Simulation summary

formula; symmetry; case; method; remark; result; measured
ordered In0.75Ga0.25S; I-42m, no. 121; -; r2SCAN; without LO-TO splitting; top optical phonon 359 cm⁻¹; -
B3 zinc(II) oxide; -; -; GW (G₀W₀@PBE); -; theoretical smallest direct gap 1.572 eV; band gap 3.27 eV (zinc blende)
InGa2As3; I-4m2; -1.6% biaxial strain in the (001) plane; CHGNet 0.3.0 (machine-learned potential); -; lowest optical phonon at the zone centre (negative if imaginary) 25.09 cm⁻¹; -
B2AsSb; P-4m2; +2% biaxial strain in the (001) plane; WC; -; theoretical band gap 0.62 eV; -
HfSnO4; P-4m2; -; MACE-MPA-0 (machine-learned potential); without LO-TO splitting; top optical phonon 669 cm⁻¹; -
Sn4S7Te; R3m; -; SevenNet-l3i5 (machine-learned potential); without LO-TO splitting; top optical phonon 297 cm⁻¹; -
wurtzite indium(III) arsenide; -; -; PBEsol; -; volume 28.1 Å³ per atom; InAs (F-43m): volume 27.79 Å³/atom (diffraction)
In5Ga3Se6S2; P3m1, no. 156; +1.6% uniaxial strain parallel to [0001]; PET-MAD-S 1.6+D3(BJ) (machine-learned potential); -; "energy relative to the unstrained cell 0.785 meV/atom; uniaxial stress, positive in tension 0.566 GPa"; -
Mg2SnPF3; P4/mmm, no. 123; -; LDA; -; energy of formation -1.83 eV per atom; -
hcp iridium; -; pressurized to 5 GPa; r2SCAN; -; density of states within about 0.2 eV of the Fermi level 1.128 states/eV per atom; -
ordered Mg0.5Zn0.5O; Pmc2_1, no. 26; +1.5% [001]/[100] shear strain; rigid-ion Morse (force field); -; "energy relative to the unstrained cell 0.341 meV/atom; shear stress 0.613 GPa"; -
Fe3NiB2; Fmm2, no. 42; +1.12% [001]/[100] shear strain; PBEsol; -; net moment 0.99 μB per atom; -
Ge2Si; Fm-3m, no. 225; -; PBE; -; "density of states within about 0.2 eV of the Fermi level 0.518 states/eV per atom; mean Fermi velocity 11.36 10⁵ m/s; Drude plasma energy (mean over directions) 9.780 eV; resistivity times mean free path, ρλ (mean over directions) 6.180 10⁻¹⁶ Ω m²"; -
Ti2InC MAX phase; -; pressurized to 3 GPa; PW91; -; density of states within about 0.2 eV of the Fermi level 0.321 states/eV per atom; -
YGaAlN3; Cm, no. 8; +3% [100] uniaxial strain, lateral dimensions fixed; PBE; -; "mean distance to the nearest neighbour 2.000 Å; shortest distance from Ga to its first shell of neighbours 1.972 Å; longest distance from Ga to its first shell of neighbours 2.025 Å"; -
PdHg2Zn; Pmm2, no. 25; -; MACE-MPA-0 (machine-learned potential); -; energy of formation -0.05 eV per atom; -
SmCa; P4/mmm; -; PBEsol; -; energy of formation 0.08 eV per atom; -
ScPb2TaSe6; Fm-3m, no. 225; -; SevenNet-l3i5 (machine-learned potential); -; volume 27.5 Å³ per atom; -
anatase (titania); -; +0.8% (100) biaxial strain; LDA+U; -; mean electron mass 0.63 electron masses; unstrained TiO2 (anatase, I41/amd): electron mass 1 m_e (approximate)
rock-salt potassium bromide; Fm-3m, no. 225; -; PBE+D3(BJ); -; "Poisson's ratio (Hill average) 0.278; longitudinal speed of sound in a polycrystal 3.125 km/s; transverse speed of sound in a polycrystal 1.732 km/s; elastic Debye temperature 175.1 K"; Poisson's ratio 0.282 (isotropic average of measured elastic constants), longitudinal speed of sound 3.075 km/s (isotropic speed), transverse speed of sound 1.696 km/s (rock salt, single crystal, 300 K, Hill average of single-crystal constants, ultrasonic pulse), Debye temperature 177 K (calorimetric, low-temperature limit)
Sc2InHf2N5; R-3m, no. 166; -; MACE-MPA-0 (machine-learned potential); -; "shear modulus (Hill average) 61.32 GPa; Young's modulus (Hill average) 160.7 GPa; elastic constant C11 335.7 GPa; elastic constant C12 103.0 GPa; elastic constant C13 46.11 GPa; elastic constant C33 241.9 GPa"; -
WC-type tungsten mononitride; -; -; PBE; -; "density 15.83 g/cm³; mean distance to the nearest neighbour 2.205 Å; lattice constant a 2.867 Å; lattice constant c 2.914 Å; shortest distance from W to another atom 2.205 Å"; density 15940 kg/m³ (hexagonal), a = 2.893, c = 2.826 Å (delta, hexagonal)
CsCl-type IrGa; -; -; PET-MAD-S 1.6 (machine-learned potential); -; volume 13.8 Å³ per atom; volume 13.55 Å³/atom (diffraction)
Cs2Te; Pnma; -; MACE-MPA-0 (machine-learned potential); -; volume 53.6 Å³ per atom; -